At the GFN1-xTB (tight binding) level, Si5C3Ge2 [R3m, no. 160] (+2% biaxial strain parallel to (0001)) shows a volume per atom of 15.8 Å³/atom. According to GFN1-xTB (tight binding), ordered In0.25Ga0.625Al0.125N [P3m1, no. 156] has a volume per atom of 13.9 Å³/atom. According to PBEsol, ordered Ga0.5Al0.5Sb [P3m1, no. 156] has a volume per atom of 29.0 Å³/atom. At the SevenNet-l3i5 (machine-learned potential) level, Ta4Ru2C3N3 [P-62m, no. 189] shows a volume per atom of 11.0 Å³/atom. At the rigid-ion Morse (force field) level, ordered Ge0.25Si0.75O2 [C2/m, no. 12] shows a volume per atom of 8.6 Å³/atom. At the Tersoff (force field) level, 4H-Ge [P63/mmc, no. 194] (at 1.5 GPa) shows a volume per atom of 22.2 Å³/atom. Experimentally, Ge (Fd-3m) at ambient pressure has a volume of 22.63 Å³/atom (298 K, diffraction). At the rev-vdW-DF2 level, ordered W0.25Mo0.75Se1.5Te0.5 [P3m1, no. 156] shows a volume per atom of 21.7 Å³/atom. At the AM05 level, SrScCuS3 [Cmcm] shows a volume per atom of 19.6 Å³/atom.